compound  space group  system  expt.  theory  remark  result
cubic MgZrCo4  F-43m  -  -  HSE  doubtful: the run may have ended in a false, metastable or unconverged electronic or spin state; without LO-TO splitting  highest Γ-point phonon frequency 322 cm^-1
chalcopyrite LiInSe2  I-42d  -  LiInSe2 (Pna21): refractive index 2.3486 (single crystal, at 1000 nm, greatest principal value, as-grown crystal, n_Z)  r²SCAN  -  lowest zone-center optical phonon frequency (negative if imaginary) 65.16 cm^-1; mean electronic dielectric constant ε_∞ 5.335; n_avg (long-wavelength limit, mean over directions) 2.310; optical anisotropy Δn (n_e − n_o) 0.076
rhombohedral BaPt2In  R-3m  -  -  PET-OMat-S (machine-learned potential)  -  ΔH_f -0.7 eV/atom
orthorhombic CdZnS2  Pmn21  at the lattice parameters of HgZnS2  -  r²SCAN  without LO-TO splitting  highest Γ-point phonon frequency 317 cm^-1
SrAgBi  Cmc21  -  -  HSE  -  theoretical bandgap energy 0.0 eV
tetragonal CaAl2S4  I422  -  CaAl2S4 (Fddd): band gap 4.63 eV (single crystal, 300 K, optical energy gap)  evGW@r2SCAN  -  theoretical direct gap E_g,dir 6.094 eV
orthorhombic Ba2As2O7  Imma  -  -  GGA-PBEsol  -  effective mass of electrons 0.30 m_e
rhombohedral BaCu3  R-3m  at the lattice parameters of BaPt3  -  GGA-PBEsol  doubtful  average electron speed at the Fermi level 5.482 10⁵ m/s
RbCeS2  R-3m  -  -  SOGGA11  -  largest atomic spin magnetic moment 0.959 Bohr magnetons
orthorhombic CdZn3SeTeS2  Pmm2  -  -  DFT-LDA  -  ΔH_f -0.6 eV/atom
rhombohedral Na4ZnAs2  R-3m  -2.4% biaxial strain parallel to (0001), zero out-of-plane strain  -  HSE  -  mean nearest-neighbor separation 2.675 Å; shortest As–X distance (X in the first shell) 2.295 Å; longest As–X distance (X = first-shell neighbor) 2.295 Å
rhombohedral SnPb3Se2Te2  R3m  -  -  r2SCAN+rVV10  -  theoretical density 7.755 g/cm³; mean nearest-neighbor separation 3.111 Å; a-axis lattice constant 4.438 Å; c 43.44 Å; first-shell ⟨d⟩ at the Pb site 3.153 Å